DFT results

| Compound | Symmetry | Case | Theory | Remark | Result | experimental value |
|---|---|---|---|---|---|---|
| La-Sn compound LaSn | Cmcm | axis convention c < a < b | r2SCAN | - | lattice parameter a 4.833 Å; cell parameter along the b axis 12.011 Å; lattice constant c 4.453 Å | a = 4.763, b = 11.911, c = 4.409 Å (single crystal, single-crystal X-ray diffraction, on the paper's own axes) |
| CsCl-type NiAl(110) under a thin melt-quenched SiO2 layer | - | layer of 39 atoms per nm², mean of 2 samples, 93 Å² surface cell | r2SCAN + Boltzmann transport | this method missed its lab check on pure metals; a learned potential made the layer | 1 − p, with p the Fuchs specularity parameter (0 for specular reflection) 0.606; one surface's contribution to (ρ − ρ0)d in a thick film, averaged over all current directions 8.40 μΩ cm nm; resistivity size-effect coefficient per surface, Δρ × t, thick-film limit, transport along [001] 6.45 μΩ cm nm; resistivity size-effect coefficient per surface, Δρ × t, thick-film limit, transport along [1-10] 10.35 μΩ cm nm | - |
| low-k organosilicate glass (SiCOH) with a 2:3 CH3:Si ratio (Si27C18O45H54 supercell) | - | reaction Si-CH3 + HF → Si-F + CH4 of one molecule with one Si-CH3 bond, representative scissile bond of 1.84 Å, attacked Si center bearing 3 O and 1 C, departing C bearing 3 H and 1 Si, angled 110°, 111° and 111° from that bond | PBE0-D3(BJ) on r2SCAN+rVV10 geometries | the same calculation in r2SCAN+rVV10 missed its lab check on reaction energies; the glass is a bond-switching model | energy of reaction (referenced to the free gas and pristine glass, with the byproduct desorbed to the gas phase, negative when favorable) -1.34 eV | - |
| BN | F-43m | v_N–C_N center, ground-state configuration in each charge state | r2SCAN | not checked against measurements | algebraically smallest eigenvalue of Pij, the elastic dipole tensor, in the +2 charge state with EF at the valence-band edge (positive if the crystal expands) 10.1 eV; elastic dipole P_mid (intermediate eigenvalue, positive for outward expansion of the crystal), charge +2, EF = VBM 15.5 eV; largest principal value of the elastic dipole tensor in charge state +2 with the Fermi level at the VBM (positive for lattice expansion) 18.9 eV | - |
| amorphous WO3 with an OH density of 4.1 nm⁻², as a model of native W oxide | - | reaction O-H* + Hf(OtBu)4 → O-Hf(OtBu)3* + tBuOH (Hf(OtBu)4 = tetrakis(tert-butoxo)hafnium), cell footprint 1.46 nm², gas pressure set to 10 Pa | transition-state theory on rev-vdW-DF2//r2SCAN+rVV10 | not checked against measurements; an upper limit; one patch of a glass that a learned potential made | activation energy from the local Arrhenius slope for gaseous product desorption at 250 °C 1.09 eV; log10[k_des(product) (s⁻¹)] at 250 °C 8.4 | - |
| a 6-atom Ta cluster on a free monolayer of MoS2, with one top S in 16 missing | - | unreacted with the surface | HSE06+D3(BJ)//r2SCAN+rVV10 | the same calculation in r2SCAN+rVV10 missed its lab check; rests on an intact structure that is metastable against reacting with the surface; the flat form isn't level | energy of the heaped or upright form less the flat-lying form -1.44 eV | - |
| SnO2 (P42/mnm) heavily doped with Si to 1.1×10²¹ cm⁻³ (4.17% substitution of Sn) | - | periodic neutral impurities, r2SCAN lattice of the undoped host | r2SCAN | not checked against measurements | mean normal strain (εxx + εyy + εzz)/3 on freeing the cell -0.525 %; Δc/c upon cell relaxation -0.670 %; linear strain transverse to c on releasing the cell constraint -0.453 %; linear lattice dilation per unit dopant density -4.57 Å³; theoretical bandgap variation arising from impurity-induced lattice strain alone 0.189 eV | - |
| gas-phase MoCl5 + BH3 ligand-exchange product complex before dissociation into MoHCl4 and BH2Cl | - | multiplicity: doublet | ωB97X-V | - | net Hirshfeld charge on the first reactant moiety 0.07 e; Nα − Nβ on the first reactant fragment 1.01 | - |
| bare anatase TiO2(101) | - | etch step SF6(g) → F (on 1 Ti) + SF5 (on 1 O) (SF6 breaking its S-F bond), 1.16 nm² cell | rev-vdW-DF2//r2SCAN+rVV10 | not checked against measurements | Ea from the adsorbed state 2.24 eV; apparent activation barrier relative to the separated reactants 2.01 eV; Eb,rev 3.06 eV; effective activation energy Ea,eff (largest uphill climb from any state to a later one) 2.24 eV | - |
| In-Ga-Zn oxide (amorphous, 3:1:1 metal atomic ratio) | - | O atom (bonded to 2 In and 1 Ga; to 3 In and 1 Ga without the defect; 2.54 Å from the defect) at interstitial H (charge +1; as a hydroxyl; nearest metals Zn at 2.5 Å, In at 2.7 Å, Zn at 2.7 Å, In at 2.8 Å and Zn at 2.8 Å) | r2SCAN | not checked against measurements; a learned potential made the glass; without the cell's charged background, about 0.2 eV higher per unit of positive charge; with the core hole its sign may differ | O 1s binding energy shift without final-state effects, relative to the O average in the defect-free film -0.04 eV; O 1s binding energy shift without final-state effects, relative to the same atom in the absence of the defect -0.02 eV | - |
| gas-phase reaction AlCl → Al + Cl | - | - | PBE0-D3(BJ) | - | R(Al-Cl_LG) in the reactant, LG = leaving group 2.147 Å; total Wiberg-Mayer bond index to the leaving ligand 1.04; compliance-based force constant of the bond that breaks 198 N/m; Bader fragment charge of the leaving ligand before dissociation -0.85 e; electronic dissociation energy to unrelaxed fragments 500 kJ mol⁻¹ | - |
| the gas-phase ion-pair formation e⁻ + AlMe(OtBu) → AlMe⁺ + OtBu⁻ + e⁻ | - | - | PBE0-D3(BJ)//ωB97X-D3(BJ) | not checked against measurements | thermochemical threshold at 0 K 9.40 eV | - |
| oxygen-deficient wurtzite Zn0.67Mg0.33O (4.17% of O sites vacant, no charge compensation) | - | 0 GPa, Zn32Mg16O46 quasirandom supercell, single configuration | r2SCAN | not checked against measurements | longitudinal acoustic velocity along c (open circuit) 6.46 km/s | - |
| gaseous Pb(OH)3 | - | name: trihydroxolead | ωB97X-D3(BJ) | - | net Hirshfeld charge on the Pb atom 0.66 e; Hirshfeld charge per hydroxo ligand -0.22 e; Hirshfeld spin population on the Pb atom 0.39; sum of the O and H Hirshfeld spin populations in each hydroxo ligand 0.20 | - |
| one adsorbed Mo atom on an Pt(111) substrate | - | - | transition-state theory on RPBE with r2SCAN+rVV10's prefactor | the same calculation in r2SCAN+rVV10 missed its lab check on barriers | per-path rate constant for hopping in the lowest-barrier direction at 25 °C 1.4e+06 s⁻¹; per-path rate constant for hopping in the lowest-barrier direction at 100 °C 3.3e+07 s⁻¹; per-path rate constant for hopping in the lowest-barrier direction at 250 °C 1.2e+09 s⁻¹; per-path rate constant for hopping in the lowest-barrier direction at 400 °C 8.6e+09 s⁻¹ | - |
| gas-phase dissociation AlMe2(tBu) → AlMe(tBu) + CH3 | - | - | B2GP-PLYP-D3(BJ)//ωB97X-D3(BJ) | not checked against measurements | bond dissociation energy (BDE) at 0 K 3.43 eV | - |